Benchmark for Pd5Cu5B2 (F-43m)

Volume
- calculated, r²SCAN: 12.12 Å³/atom
- experiment: 12.15 Å³/atom (293 K, diffraction)

Lattice constant a
- calculated, r²SCAN: 10.52 Å
- experiment: 10.527 Å (293 K, diffraction)